When Mg₂Ru₃O₈ (C2/m) is calculated with r2SCAN+D3(BJ)-ATM, the net magnetization is 0.3 μB per atom. We ran HSE06 hybrid DFT on Mg₂Ni₁₀As₃P (C2) and found that its calculated bandgap energy is 0.0 eV. When Pt16BiAs (C2/m) is calculated with HSE06 hybrid DFT, the average volume per atom is 16 Å³ per atom. When ZnSiSe (P3m1) (at 1 GPa) is calculated with DFT-LDA, the DOS near EF (about ±0.2 eV) is 0.311 states/eV per atom and the avg. Fermi velocity vF is 8.884 10⁵ m/s. We ran WC on Ni₃Pd₂Cu (P3̄m1) (at 3 GPa) and found that its DOS near EF (about ±0.2 eV) is 1.469 states/eV per atom, its spin polarization ratio near the Fermi energy is -69.75 % and its largest atomic spin magnetic moment is 0.795 μ_B. When RhGa (P2₁3) is calculated with PET-MAD-S 1.6 (machine-learned potential), the formation energy is -0.7 eV/atom. In experiments on RhGa (Pm-3m), the formation enthalpy is -146.4 kJ/mol (powder, high-temperature direct synthesis calorimetry). When 21R-SiC (R3m) (at 2 GPa) is calculated with DFT (PBEsol), the average electron effective mass is 0.50 m₀. Measurements on SiC (α, wurtzite, P63mc) at ambient pressure find an electron mass of 0.6 m_e. We ran r2SCAN meta-GGA on Gd₂Rh₃Al (R3̄m) (at 2.5 GPa) and found that its average volume per atom is 18 Å³ per atom. When NbVO5 (Cc) (+3% uniaxial strain along [010]) is calculated with DFT (PBEsol), the hole effective mass (harmonic mean over directions) is 2.265 m₀, the strain energy Es is 4.216 meV per atom and the axial stress under uniaxial loading (tensile positive) is 4.346 GPa. We ran DFT-LDA on Nb₂Ta₂S₇Te (Pm) (remark: doubtful: it includes the strain energy of another functional's geometry) and found that its formation energy is -1.1 eV/atom. When Mg₂PbZnS₄ (P3m1) is calculated with HSE06 hybrid DFT, the average volume per atom is 25 Å³ per atom. We ran r2SCAN meta-GGA on YbRuO3 (Pnma) and found that its average volume per atom is 11 Å³ per atom. We ran r2SCAN+D3(BJ) on C₄H₄N₈O₂ (P2₁/c) (-2.4% uniaxial strain along [001]) and found that its average volume per atom is 10 Å³ per atom. In experiments on unstrained C4H4N8O2 (P21/c), the volume is 10.03 Å³/atom (153 K, diffraction). We ran DFT (PBEsol) on W₅Mo₄ (I4/mmm) (+4.5% uniaxial strain along [110], other dimensions held) and found that its DOS near EF (about ±0.2 eV) is 0.537 states/eV per atom, its strain energy Es is 44.00 meV per atom and its axial stress under uniaxial loading (tensile positive) is 19.22 GPa. We ran PBEsol+DMFT on Ti₂Cu₃ (P4/nmm) and found that its long-time d-shell moment in the paramagnet (maximum over sites) is 0.363 μ_B, its largest instantaneous d-shell magnetic moment is 1.695 μ_B and its quasiparticle mass enhancement is 1.385. We ran r2SCAN meta-GGA on Ba₅Hf₄O₁₃ (I4/mmm) and found that its average electron effective mass is 0.52 m₀.